{"formula": "rhombohedral In4GaAl2P7", "sg": "R3m, no. 160", "case": "+1.5% uniaxial strain along [11-20]", "xc": "DFT-PBE", "atomic volume [Å3/atom]": 24.1}
{"formula": "trigonal VFeC", "sg": "P3m1, no. 156", "xc": "SevenNet-0 (machine-learned potential)", "atomic volume [Å3/atom]": 10.3}
{"formula": "galena (PbS)", "sg": "Fm-3m", "experiment": "volume = 25.98 Å³/atom (200 K, diffraction)", "xc": "DFT-PBEsol", "atomic volume [Å3/atom]": 26.2}
{"formula": "monoclinic BaSrTi2O6", "sg": "Pm, no. 6", "case": "at 2 GPa", "xc": "rigid-ion Morse (force field)", "remark": "doubtful", "atomic volume [Å3/atom]": 12.3}
{"formula": "WMo3Te8", "sg": "Imm2", "xc": "rVV10", "atomic volume [Å3/atom]": 26.6}
{"formula": "Ta5Ge3", "sg": "I4/mcm", "case": "-0.5% biaxial strain in the (001) plane", "xc": "DFT-r2SCAN", "atomic volume [Å3/atom]": 16.4}
{"formula": "M'-type YTaO4", "case": "-1.2% biaxial strain in the (001) plane", "experiment": "unstrained YTaO4 (P2/c): volume = 12.22 Å³/atom (diffraction)", "xc": "DFT-PBEsol", "atomic volume [Å3/atom]": 11.9}
{"formula": "rhombohedral Mg2Cd2HgS5", "sg": "R3m, no. 160", "case": "-0.75% uniaxial strain along [0001]", "xc": "DFT-PBEsol", "atomic volume [Å3/atom]": 24.0}
{"formula": "monoclinic ordered AlP0.5As0.5", "sg": "Cm, no. 8", "case": "at 1.5 GPa", "xc": "MACE-MPA-0 (machine-learned potential)", "atomic volume [Å3/atom]": 21.6}
{"formula": "tetragonal Ti2AlCu", "sg": "P4/mmm, no. 123", "xc": "DFT-PBEsol", "atomic volume [Å3/atom]": 14.7}
{"formula": "InBPAs", "sg": "P3m1", "case": "+1.6% biaxial strain in the (10-10) plane", "xc": "DFT (LDA)", "atomic volume [Å3/atom]": 18.9}
{"formula": "trigonal Sn2GeTe3S2Se", "sg": "P3m1, no. 156", "xc": "DFT (LDA)", "atomic volume [Å3/atom]": 24.7}